Simulation summary

- CsTiO6Cl (#149), (0001) in-plane biaxial strain of -1.2%: r2SCAN atomic volume 15 Å3/atom
- hafnium zirconium vanadium nitride HfZr2VN4 (#10): PET-OMat-S (machine-learned potential) atomic volume 11 Å3/atom
- TiPtNi2 intermetallic (#63): r2SCAN atomic volume 13 Å3/atom
- α-quartz SiO2 (P3221), +1.5% uniaxial strain along [0001]: r2SCAN atomic volume 13 Å3/atom; vs measured: unstrained SiO2 (P3221): volume = 12.58 Å³/atom (298 K, diffraction)
- Hg2ZnSeTe2 (#44), -3.6% strain applied along the [100] axis: PBEsol atomic volume 30 Å3/atom
- ordered Sc0.5In0.5N (#129), (001) in-plane biaxial strain of +1.5%: SevenNet-0 (machine-learned potential) atomic volume 12 Å3/atom
- nitrogen (N) (#15), pressure: 6 GPa: rVV10 atomic volume 13 Å3/atom
- WC-type molybdenum phosphide, (11-20) in-plane biaxial strain of +1.5%: HSE06 atomic volume 14 Å3/atom; vs measured: unstrained MoP (P-6m2): volume = 14.35 Å³/atom (diffraction)
- BaSrAl4 (F-43m): AM05 atomic volume 24 Å3/atom
- MgRuGa intermetallic (#47), (100) in-plane biaxial strain of +1.6%: HSE06 atomic volume 18 Å3/atom
- TiAu3 (I4/mmm): MACE-MPA-0 (machine-learned potential) atomic volume 17 Å3/atom
- TiNbNi8Ga2 (P-1): HSE06 atomic volume 12 Å3/atom